PET-MAD gives C₃Mo₂Tm₂ (3 1 1̄) (space group C2/m) an adsorption energy of intact CO from a machine-learned potential, with geometries optimized by the same potential of -2.58 eV.
DFT-r2SCAN gives Sc15RuGe32 (space group Cm) a G of 60 GPa and a Young modulus of 145 GPa.
DFT-r2SCAN gives O₁₆PtSi₇ (space group C2) a largest local moment of 0.70 μB and a magnetization of 0.06 T.
DFT-r2SCAN predicts that L10 iron palladium (2 0 1) has a work function Φ of 4.33 eV.
DFT-r2SCAN predicts that AgHgO₄V (space group C2) has an E_f of -1.42 eV per atom.
the study of a defect (r2SCAN, against HSE06's band edges) predicts that an interstitial Co atom in As₃Cd₂PSi₂ (space group C2) has a ΔHf of the defect at EF = E_VBM + Eg/2 in its most favorable growth limit of 2.45 eV and a midgap interstitial formation energy E_form relative to the elemental phase of 1.64 eV.
r2SCAN+rVV10 predicts that AlCuNa₂P₂ (space group Ibam) has an E_f of -0.57 eV per atom.
DFT-r2SCAN predicts that NbO₁₆Si₇ (space group P1) has a density of 2.37 g/cc, an energy relative to the most stable decomposition products of 83 meV atom⁻¹ and a crystal binding energy relative to isolated atoms of 6.43 eV per atom.
DFT-HSE06 gives As₂MgO₈Sn (space group C2/m) an E_f of -1.64 eV per atom.
B3LYP predicts that Ca7CuZn24O32 (space group P1) has a calculated E_gap of 2.97 eV.
r2SCAN+rVV10 predicts that Rh₃S₂SnTl (space group R3̄m) has a magnetization M of 0.00 μB/atom.
DFT-r2SCAN predicts that Fe₅Pt (space group Cmmm) has an atomic volume of 12.5 Å³/atom.
When TlBiSe2 (R-3m) is measured, the bulk modulus is 35.1 GPa (powder, equation of state under pressure). r2SCAN+rVV10 gives thallium bismuth selenide (TlBiSe₂) (space group R3̄m) a B0 of 43 GPa.
r2SCANh gives As₇Ca₈F₈Mg₈O₃₂Sb (space group C2) an atomic volume of 12.2 Å³/atom.
derived from HSE06, and from the study of doping limits (r2SCAN+rVV10, against HSE06's band edges) gives Cd₄S₃Se (space group Pmn2₁) an energy span from the hole-doping limit to the electron-doping limit of 2.92 eV.
DFT-r2SCAN predicts that Er₂RuZn₃ (space group R3̄m) has a G of 52 GPa and a Young modulus of 133 GPa.
DFT-r2SCAN predicts that C₅N₃Ti₁₆ (space group R3̄m) (remark: the magnetic order is undecided) has a magnetization M of 0.05 μB/atom.
DFT-r2SCAN gives Dy₂Mn₃Si₅ (space group P4/mnc) a G of 92 GPa and a Young modulus of 215 GPa.
DFT-r2SCAN gives InO₄Ru (space group P2₁/c) an E_f of -1.37 eV per atom.
r2SCAN+U predicts that O₄₈Sc₁₁VW₁₂ (space group P2/m) has a magnetization M of 0.00 μB/atom.
DFT-HSE06 gives Ba24Bi15SbO64 (space group R3m) a calculated E_gap of 2.98 eV.
DFT-r2SCAN gives CsCl-type CdGd (1 1 0) (space group Pm3̄m) (remark: on (110), nearest to Cd and Gd) an Ea(H₂O* dissociation, r2SCAN) of 0.39 eV, an adsorption energy ΔE_ads of H₂O dissociated into neighboring fragments, calculated with r2SCAN of -2.20 eV and a r2SCAN TS energy for H₂O dissociation relative to the gas-phase molecule and clean surface of -0.424 eV.
r2SCAN+rVV10 predicts that BrH₂Nd (space group R3̄m) has an E_f of -1.25 eV per atom.
DFT-r2SCAN predicts that KLaNaNbO₅ (space group P4/nmm) has a depth of the hole polaron level of 2.63 eV and a hole self-trapping energy of 0.965 eV.